{"compound": "zincblende SiGe", "space_group": "F-43m", "measured": "Si0.5Ge0.5 (diamond-type random alloy, Fd-3m): highest zone-centre phonon = 490 cm⁻¹ (film, 300 K, Raman scattering)", "method": "GFN1-xTB (tight binding)", "remark": "without LO-TO splitting", "top optical phonon [cm⁻¹]": 332}
{"compound": "SnBa4SiS8", "space_group": "Pm", "method": "DFT (PBEsol)", "remark": "without LO-TO splitting", "top optical phonon [cm⁻¹]": 515}
{"compound": "MoTa5", "space_group": "P-3m1", "method": "hybrid DFT (HSE06)", "remark": "without LO-TO splitting", "top optical phonon [cm⁻¹]": 203}
{"compound": "CuHg2AlSe4", "space_group": "I-42m", "method": "DFT (PBEsol)", "remark": "without LO-TO splitting", "top optical phonon [cm⁻¹]": 330}
{"compound": "AuPtW", "space_group": "P4/nmm", "method": "DFT (r2SCAN)", "remark": "without LO-TO splitting", "top optical phonon [cm⁻¹]": 219}
{"compound": "Ir2FeTa", "space_group": "I-4m2", "method": "DFT (PBEsol)", "remark": "not the ground state; without LO-TO splitting", "top optical phonon [cm⁻¹]": 199}
{"compound": "Hf3TiBi2P2", "space_group": "P3m1", "method": "DFT (r2SCAN)", "remark": "without LO-TO splitting", "top optical phonon [cm⁻¹]": 377}
{"compound": "SnSi3Ge6", "space_group": "Cm", "method": "CAM-B3LYP", "remark": "without LO-TO splitting", "top optical phonon [cm⁻¹]": 419}
{"compound": "L12 Pt3Ti", "system": "pressure: 8 GPa", "method": "hybrid DFT (HSE06)", "remark": "without LO-TO splitting", "top optical phonon [cm⁻¹]": 187}
{"compound": "CoN", "space_group": "F-43m", "system": "at 3 GPa", "method": "DFT (PBEsol)", "remark": "without LO-TO splitting", "top optical phonon [cm⁻¹]": 653}
{"compound": "Tl2PtBr5F", "space_group": "I4mm", "method": "SevenNet-0 (machine-learned potential)", "remark": "without LO-TO splitting", "top optical phonon [cm⁻¹]": 461}
{"compound": "sodium ozonide (NaO3)", "space_group": "P2_1", "method": "HISS", "remark": "doubtful: it relaxed to a cell whose proportions differ from the given one's by over 8%; without LO-TO splitting", "top optical phonon [cm⁻¹]": 1197}
{"compound": "CdMgGe2As4", "space_group": "I-4", "method": "PET-OMat-S (machine-learned potential)", "remark": "without LO-TO splitting", "top optical phonon [cm⁻¹]": 278}
{"compound": "Au2Pd3Zr", "space_group": "Cmmm", "method": "DFT (PBEsol)", "remark": "without LO-TO splitting", "top optical phonon [cm⁻¹]": 201}
{"compound": "alpha-vanadium(V) oxide", "space_group": "Pmmn", "system": "uniaxial strain ε = +3% along [010]", "measured": "unstrained V2O5 (layered V2O5 (PDF 41-1426), Pmmn): highest zone-centre phonon = 996 cm⁻¹ (powder, operando Raman spectroscopy)", "method": "MACE-MPA-0 (machine-learned potential)", "remark": "doubtful: it relaxed to a cell whose proportions differ from the given one's by over 8%; without LO-TO splitting", "top optical phonon [cm⁻¹]": 1013}
{"compound": "InCu2", "space_group": "Cmcm", "system": "pressure: 2 GPa", "method": "HISS", "remark": "without LO-TO splitting", "top optical phonon [cm⁻¹]": 204}
{"compound": "ZrPt2S3Se3", "space_group": "P3m1", "method": "r2SCAN+D3(BJ)", "remark": "without LO-TO splitting", "top optical phonon [cm⁻¹]": 331}
{"compound": "spinel V2MgO4", "method": "SevenNet-0 (machine-learned potential)", "remark": "not the ground state; without LO-TO splitting", "top optical phonon [cm⁻¹]": 586}
{"compound": "cristobalite-type PNO", "space_group": "I2_12_12_1", "method": "DFT-LDA", "remark": "without LO-TO splitting", "top optical phonon [cm⁻¹]": 1274}
{"compound": "Ir5Pt", "space_group": "Cmmm", "system": "+1% biaxial strain in the (001) plane", "method": "hybrid DFT (HSE06)", "remark": "without LO-TO splitting", "top optical phonon [cm⁻¹]": 204}
{"compound": "ThAg2Br6", "space_group": "P-31m", "method": "HSE06+D3(BJ)", "remark": "without LO-TO splitting", "top optical phonon [cm⁻¹]": 187}
{"compound": "Li4OBr2", "space_group": "I4/mmm", "method": "DFT-LDA", "remark": "without LO-TO splitting", "top optical phonon [cm⁻¹]": 548}
{"compound": "AgScSe2", "space_group": "P3m1", "method": "SevenNet-0 (machine-learned potential)", "remark": "without LO-TO splitting", "top optical phonon [cm⁻¹]": 229}
{"compound": "Al2GaSc2N5", "space_group": "R3m", "method": "SevenNet-0+D3(BJ) (machine-learned potential)", "remark": "without LO-TO splitting", "top optical phonon [cm⁻¹]": 761}